Calculated properties

## Hägg carbide (Fe5C2), (001) slab, 12.2 Å film
PBEsol+DMFT results
largest lasting moment of a d shell in the paramagnet: 2.321 μB
largest instantaneous moment of a d shell: 2.648 μB

## ruthenium triiodide (P-31m, #162)
r²SCAN+D3(BJ) results
density of states within about 0.2 eV of the Fermi level: 0.812 states/eV per atom
spin polarisation near the Fermi level: -75.77 %
largest spin moment on one atom: 0.638 μB

## La2CoPd3Ge4 (P4mm, #99), Sr dopant on a La site (18-fold site), 1 in 8
PBEsol results
substitution energy: 1.03 eV

## PbSn4S5 (I4, #79)
AM05 results
hole mass (harmonic mean over directions): 0.251 m_e

## K3Ag3As2 (R-3m, #166)
PET-OMat-S (machine-learned potential) results
bulk modulus: 22 GPa

## TiTaB3 (Cmcm, #63), (001) slab, 7.7 Å film
optB88-vdW results
density of states within about 0.2 eV of the Fermi level: 0.394 states/eV per atom

## Ti3Al3Si2C4 (P-3m1, #164), neutral Ti on the Al site (6-fold site), 48-atom cell, from the pure elements
WC results
remark: doubtful: it includes the strain energy of another functional's geometry
formation energy: -2.71 eV

## InGaNAs (Pmm2, #25), neutral In vacancy, 32-atom cell, from the pure elements
PET-OMAD-S (machine-learned potential) results
formation energy: 0.01 eV

## Ti4GaGe7 (C2, #5), neutral Ge vacancy (site 2 of 5), 48-atom cell
LDA results
density of states within about 0.4 eV of the Fermi level: 0.389 states/eV per atom

## Zr4Mo4CN7 (Pm, #6), neutral Mo vacancy (site 1 of 4), 32-atom cell, from the pure elements
HSE06 results
remark: doubtful: it includes the strain energy of another functional's geometry
formation energy: 0.07 eV

## Ti2CuH2 (I4/mmm), (100) surface, 9.3 Å film
LDA results
calculated band gap: 0.00 eV

## NbCo5 (Cmmm, #65)
MACE-MPA-0 (machine-learned potential) results
lowest optical phonon at the zone centre (negative if imaginary): 130.0 cm⁻¹

## GaAl4AsSb4 (R3m), (11-20) surface, 4.3 Å film
HISS results
calculated smallest direct gap: 2.468 eV

## SrCaNb2O6 (I-42m, #121), (100) slab, 5.6 Å film
HSE06 results
work function: 2.71 eV

## Hf3Ti4N7 (R3m, #160), O dopant on a N site (site 1 of 7), 4.76% O
r2SCAN results
density of states within about 0.4 eV of the Fermi level: 0.381 states/eV per atom

## Zn6S5Se (P31m, #157), neutral Zn vacancy (site 2 of 3), 36-atom cell, from the pure elements
r2SCAN results
formation energy: 4.33 eV

## EuFe2P2 (I4/mmm)
PBEsol results
lattice constant a: 3.784 Å
lattice constant c: 9.963 Å
density: 7.581 g/cm³
mean distance to the nearest neighbour: 2.349 Å
shortest distance between two atoms: 2.181 Å
experiment: a = 3.815, c = 11.24 Å (tetragonal ThCr2Si2 type, 300 K, powder XRD)

## Ta2CS2, sheet
PBEsol results
work function: 5.36 eV

## Mg2Cd6TeSSe6 (P1, #1)
HSE06 results
mean distance from Te to its 4 nearest neighbours: 2.779 Å

## L12 Pt3Sn, Ga dopant on a Sn site, 1 in 8
r²SCAN+rVV10 results
density of states within about 0.4 eV of the Fermi level: 0.348 states/eV per atom

## γ-InSe (R3m)
SCAN+rVV10 results
calculated smallest direct gap: 0.725 eV
experiment: smallest direct gap = 1.35 eV (rhombohedral)

## PtSeTe (C2/m), In substituting for Pt (next to 6 Se), 8.33% In
rev-vdW-DF2 results
density of states within about 0.4 eV of the Fermi level: 0.339 states/eV per atom

## Sc3AsSe2 (C2/m, #12), (010) slab, 5.7 Å film
PET-MAD-S 1.6 (machine-learned potential) results
surface energy: 1.34 J/m2

## Mo3Pd2N (P4132, #213), C dopant on a N site, 1 in 4
HSE06 results
density of states within about 0.4 eV of the Fermi level: 0.437 states/eV per atom